Calculated properties

Within rVV10, WNb2S2Se2Te2 in P3m1 is found to have a volume of 23.4 Å³/atom.

cubic IrMo<sub>12</sub>Rh<sub>3</sub> in Fm-3 was studied in DFT-PBEsol, where its volume equals 15.0 Å³/atom.

Within DFT-r2SCAN, V3As2 in P4/m (remark: doubtful) is found to have a volume of 15.0 Å³/atom. Measurements on it find a volume of 14.78 Å³/atom (diffraction).

Within DFT-PBEsol, monoclinic Ge<sub>3</sub>Se<sub>4</sub> in C2/m (ε<sub>biax</sub> = -1.6% in the (010) plane) is found to have a volume of 21.9 Å³/atom.